First-principles data

Q: What does r2SCAN+D3(BJ) give for C4H9Cl2F3O3PSeSb in P21/c (on the lattice of C4H9Cl2F3O3PSSb) (remark: doubtful: two programs disagree under rVV10)?
A: The calculated smallest direct gap is 3.708 eV.

Task: estimate the HSEsol result for triclinic Pb4H6Cl10Si4 in P-1, #2.
Answer: calculated smallest direct gap 3.151 eV

Task: estimate the HSE06 result for calcium oxide (CaO).
Answer: calculated smallest direct gap 5.744 eV
As measured, it has a smallest direct gap of 6.88 eV (NaCl structure, 2 K, at X).

Task: estimate the PBEsol result for orthorhombic Zn3STe2 in C222, #21 (-1.5% biaxial strain parallel to (001)).
Answer: calculated smallest direct gap 0.382 eV

Q: What does vdW-DF2 give for tetragonal potassium gold hydride (KAuH3) in I4/mmm, #139?
A: The calculated smallest direct gap is 2.137 eV.

Task: estimate the HSE06 result for tetragonal Zn2ScPN4 in I-4, #82.
Answer: calculated smallest direct gap 4.454 eV

Task: estimate the B3PW91 result for triclinic C12H12N2Te2 in P-1, #2 (at 3 gigapascals).
Answer: calculated smallest direct gap 2.407 eV

Q: What does HSE06 give for triclinic ordered LiIn0.5Al0.5Se0.75S1.25 in P1, #1 (-0.5% biaxial strain parallel to (100))?
A: The calculated smallest direct gap is 3.676 eV.

Q: What does HSE06 give for Sr2TaNO3 in Immm (at 6 GPa)?
A: The calculated smallest direct gap is 1.724 eV and the hole mass (harmonic mean over directions) is 0.365 m_e.

Q: What does DSH give for monoclinic lithium lutetium niobium oxide (LiLu2NbO6) in P2_1/c, #14?
A: The calculated smallest direct gap is 6.624 eV.

Q: What does DD-r2SCANH give for scheelite-type CaMoO4 in I4_1/a, #88?
A: The calculated smallest direct gap is 5.832 eV.
When it is measured, the band gap is 3.87 eV (powder, optical band gap).

Q: What does DSH give for triclinic C6H5FN2 in P-1, #2 (at 4 gigapascals)?
A: The calculated smallest direct gap is 5.874 eV.

Task: estimate the mBEEF result for rhombohedral HgAl4As4Se in R3m, #160 (with the lattice vectors of HgGa4As4Se).
Answer: calculated smallest direct gap 1.539 eV

Q: What does rVV10 give for orthorhombic C2N2Se3 in Pnma, #62?
A: The calculated smallest direct gap is 1.678 eV.

Task: estimate the B3PW91 result for cubic barium zirconium oxide (Ba6ZrO8) in Fm-3m, #225 (sheared by +6.75% between the [110] and [001] axes).
Answer: calculated smallest direct gap 4.312 eV

Task: estimate the PBEsol result for ilmenite-type MnGeO3 in R-3 (-1.5% biaxial strain in the (0001) plane, other dimensions held).
Answer: calculated smallest direct gap 1.177 eV